Computed values

| Formula | Symmetry | System | Functional | Remark | Result | expt. |
|---|---|---|---|---|---|---|
| BeZn2Se2Te | P3m1 | - | DFT (PBEsol) | - | Debye temperature from elastic constants 292.3 K | - |
| silver sodium aluminum telluride AgNaAl2Te4 | I-4 | - | AM05 | - | calculated direct band gap 1.575 eV | - |
| aluminum niobium oxide AlNbO4 | P21212 | +1% biaxial strain in the (100) plane | vdW-DF-cx | - | volume per atom 10 Å³/atom | - |
| Co3PtPd | R3m | spins alternating (11-20) planes | DFT (r2SCAN) | - | crystal density 12.00 g/cm^3; average nearest-neighbor distance 2.524 angstrom | - |
| niobium titanium nitride Nb2TiN3 | Immm | -3% biaxial strain in the (100) plane | r2SCAN+D3(BJ) | - | N(E) within ~0.2 eV of EF 0.416 states/eV per atom; ΔE vs. the undeformed cell 36.52 meV/atom; average in-plane stress (tensile positive) -19.83 GPa | - |
| NiAlCl6 | C2/m | - | rev-vdW-DF2 | - | N(E) within ~0.4 eV of EF 0.356 states/eV per atom; spin polarisation of the electronic states near the Fermi level 81.92 %; highest spin magnetic moment among all atomic sites 0.675 μ_B | - |
| Ni7GeAs2 | I4/mmm | - | DFT (PBEsol) | - | N(E) within ~0.2 eV of EF 0.447 states/eV per atom | - |
| intermetallic HfRhPb | Pnma | +1.5% uniaxial strain along [100] | DFT (PBEsol) | - | volume per atom 20 Å³/atom | - |
| intermetallic Cu5Ni7 | P3m1 | - | BLYP | - | N(E) within ~0.4 eV of EF 1.083 states/eV per atom; spin polarisation of the electronic states near the Fermi level -45.33 %; highest spin magnetic moment among all atomic sites 0.654 μ_B | - |
| LiBGeO4 | I-4 | +1% biaxial strain in the (110) plane | DFT (PBEsol) | - | unit-cell parameter c 6.969 angstrom; crystal density 3.601 g/cm^3; average nearest-neighbor distance 1.594 angstrom; minimum first-shell coordination distance d_min of Li 1.993 angstrom; distance from Li to its farthest first-shell neighbor 2.010 angstrom; strain perpendicular to the (110) plane -0.673 % | unstrained LiBGeO4 (I-4): a = 4.502, c = 6.901 Å (diffraction) |
| IrMn3Ag2 | Pm | -2% biaxial strain in the (001) plane | CHGNet 0.3.0 (machine-learned potential) | - | volume per atom 15 Å³/atom | - |
| HfGeO4 | I41/a | +2.4% biaxial strain in the (110) plane, other dimensions held | PET-OMAD-S (machine-learned potential) | - | ΔE vs. the undeformed cell 17.42 meV/atom; average in-plane stress (tensile positive) 10.68 GPa | - |
| Zn3Si2GeP6 | C2 | - | hybrid DFT (HSE06) | - | effective mass of electrons 0.21 m_e | - |
| lithium calcium aluminum selenide LiCa2AlSe4 | I-4 | - | rSCAN | - | heat of formation -1.6 eV/atom | - |
| InSeI | P3m1 | - | MS2 | - | hole effective mass (harmonic mean over directions) 0.609 m_e | - |
| intermetallic VPtGa | Cmcm | -4.5% uniaxial strain along [010], other dimensions held | DFT (r2SCAN) | - | net spin moment 0.0 μB/atom | - |
| PoSbBr | P3m1 | - | vdW-DF-cx | without LO-TO splitting | top zone-centre optical mode 175 cm-1 | - |
| CrTi2SiC4 | P3m1 | on the lattice of WTi2SiC4 | MS1 | - | N(E) within ~0.2 eV of EF 0.083 states/eV per atom; spin polarisation of the electronic states near the Fermi level 99.96 %; highest spin magnetic moment among all atomic sites 2.117 μ_B | - |
| intermetallic V5Ir | Cmmm | +1.5% biaxial strain in the (100) plane | DFT (r2SCAN) | - | volume per atom 13 Å³/atom | - |
| lead tin telluride PbSn4Te5 | R-3m | - | DFT (r2SCAN) | doubtful | effective mass of electrons 0.13 m_e | - |
| Ba2AcLaO4I2 | Pm | Amm2 order with 76% unlike pairs | DFT (PBEsol) | - | total energy minus that of the Amm2 configuration in which 53% of pairs are unlike -7.040 meV/atom | - |
| V2Ni7 | C2/m | - | LAK | doubtful: it includes the strain energy of another functional's geometry | heat of formation 0.1 eV/atom | - |
| wolframite-type ScTaO4 | - | +2.4% uniaxial strain along [010] | hybrid DFT (HSE06) | - | a-axis length 4.752 angstrom; lattice parameter b 5.836 angstrom; unit-cell parameter c 5.100 angstrom; crystal density 6.810 g/cm^3; average nearest-neighbor distance 1.954 angstrom; minimum first-shell coordination distance d_min of Ta 1.893 angstrom | - |
| scandium indium selenide ScInSe2 | P-3m1 | - | hybrid DFT (HSE06) | - | calculated band gap Eg 0.0 eV | - |